DFT results

hexagonal ordered Si0.5Ge0.5 (P-6m2, no. 187) by PET-OMat-S (machine-learned potential) → mean lattice thermal conductivity at 300 K 35.90 W/(m K), lattice thermal conductivity across the c axis at 300 K 43.86 W/(m K), lattice thermal conductivity along the c axis at 300 K 19.99 W/(m K), mean lattice thermal conductivity at 300 K with a single isotope of each element 39.32 W/(m K)
orthorhombic RuRh2 (Immm, no. 71) by r2SCAN-L (remark: doubtful: it includes the strain energy of another functional's geometry) → formation energy 0.0 eV per atom
orthorhombic Pt4RuFe (Cmmm, no. 65) by hybrid DFT (HSE06) (remark: doubtful) → volume 15 Å³ per atom
trigonal PtSnS4 (P-3m1, no. 164), +4.5% [1-100] uniaxial strain by optB88-vdW → computed smallest direct gap 1.267 eV
tetragonal AgNa2AsS4 (I-4, no. 82) by MACE-MPA-0 (machine-learned potential) → formation energy -0.5 eV per atom
orthorhombic Nb2TiSi6 (C222, no. 21) by DFT-PBEsol → formation energy -0.7 eV per atom
orthorhombic Y3MgO (Pmmm, no. 47) by hybrid DFT (HSE06) → density of states within about 0.2 eV of the Fermi level 0.543 states/eV per atom, shear modulus (Hill average) 37.42 GPa, Young's modulus (Hill average) 93.24 GPa, Poisson's ratio (Hill average) 0.246, longitudinal speed of sound in a polycrystal 5.050 km/s, transverse speed of sound in a polycrystal 2.932 km/s
cubic ordered Na0.5K0.5Br (Fm-3m, no. 225) by DFT-PBEsol → volume 28 Å³ per atom
monoclinic Bi2Au2K2RbCs (Pm, no. 6) by DFT-PBEsol → volume 38 Å³ per atom
rhombohedral Pb3GeSe4 (R-3m, no. 166) by SOGGA11 → formation energy -0.4 eV per atom
trigonal ThNa2Cl6 (P-31m, no. 162) by HSE06+D3(BJ) → volume 27 Å³ per atom
tetragonal GaInBa6O10 (I-42m, no. 121), +3% biaxial (001) strain at constant perpendicular cell length by DFT (r2SCAN) → lowest optical phonon at the zone centre (negative if imaginary) -74.23 cm⁻¹
orthorhombic AgRbH2I4 (I222, no. 23) by DFT (r2SCAN) (remark: doubtful) → hole mass (harmonic mean over directions) 1.086 m_e
orthorhombic BeNaN (Cmce, no. 64) by DFT (r2SCAN) → computed band gap 1.8 eV
alpha-krypton difluoride, under 8 GPa pressure by r2SCAN+rVV10 → volume 14 Å³ per atom
hexagonal nickel germanide (P6/mmm, no. 191) by DFT (r2SCAN) → density of states within about 0.2 eV of the Fermi level 0.610 states/eV per atom, Drude plasma energy (mean over directions) 5.016 eV, Drude plasma energy (in the basal plane) 3.999 eV, Drude plasma energy (along c) 6.596 eV, resistivity times mean free path, ρλ (mean over directions) 10.36 10⁻¹⁶ Ω m², resistivity times mean free path, ρλ (in the basal plane) 13.83 10⁻¹⁶ Ω m²
rhombohedral V2TiC2 (R-3m, no. 166) by hybrid DFT (HSE06) → volume 10 Å³ per atom
tetragonal ZnLa2Ca (P4/mmm, no. 123) by DFT-PBEsol → formation energy -0.1 eV per atom
monoclinic AlGaIn2P4 (Cm, no. 8), (100) biaxial strain, ε = -1.2% by PET-OMat-S (machine-learned potential) → energy relative to the unstrained cell 3.263 meV/atom, mean in-plane stress, positive in tension -1.843 GPa
rhombohedral In2ScNaCl6 (R3, no. 146) by rev-vdW-DF2 (remark: doubtful) → hole mass (harmonic mean over directions) 1.118 m_e
monoclinic RbLi2PSeS3 (Cm, no. 8) by DFT-PBEsol → bulk modulus 29 GPa
cubic PtCo3Si8 (Pm-3m, no. 221) by hybrid DFT (HSE06) → bulk modulus 199 GPa
ScVO4 (P2/c), at 3 GPa by DFT (r2SCAN) (remark: without LO-TO splitting) → highest zone-center phonon 874 cm⁻¹; vs expt.: ScVO4 (I41/a) at ambient pressure: highest zone-centre phonon = 826.1 cm⁻¹ (powder, Raman)
SnSi2Ge2 (Cm) by DFT (LDA) → computed band gap 0.2 eV
rhombohedral InTlCl3 (R3, no. 146), (0001) biaxial strain, ε = +0.75% by DFT-PBEsol → computed smallest direct gap 2.199 eV
orthorhombic Pd2AuNi3Cr2 (Fmmm, no. 69) by DFT-PBEsol → magnetic moment 0.7 μB per atom
PtAl4 (R-3m) by EAM (force field) (remark: doubtful: it relaxed to a cell whose proportions differ from the given one's by over 8%) → elastic constant C44 35.22 GPa, Poisson's ratio (Hill average) 0.331, longitudinal speed of sound in a polycrystal 4.889 km/s, transverse speed of sound in a polycrystal 2.455 km/s, elastic Debye temperature 326.6 K
rhombohedral AlLuY2O6 (R-3, no. 148), (10-10) biaxial strain, ε = +2% by r2SCAN0+SOC → computed band gap 6.9 eV
rhombohedral Ga3ZnZr2 (R-3m, no. 166) by PET-MAD-S 1.6 (machine-learned potential) → lowest optical phonon at the zone centre (negative if imaginary) 84.59 cm⁻¹
TiAuAl2 (P4/mmm) by MACE-MPA-0 (machine-learned potential) → elastic constant C44 85.30 GPa, Poisson's ratio (Hill average) 0.275, longitudinal speed of sound in a polycrystal 5.359 km/s, transverse speed of sound in a polycrystal 2.986 km/s, elastic Debye temperature 395.7 K
AsGa3N4 (R3m) by hybrid DFT (HSE06) (remark: doubtful) → computed smallest direct gap 0.561 eV
WAu2Ag (P4/mmm) by DFT (r2SCAN) → formation energy 0.2 eV per atom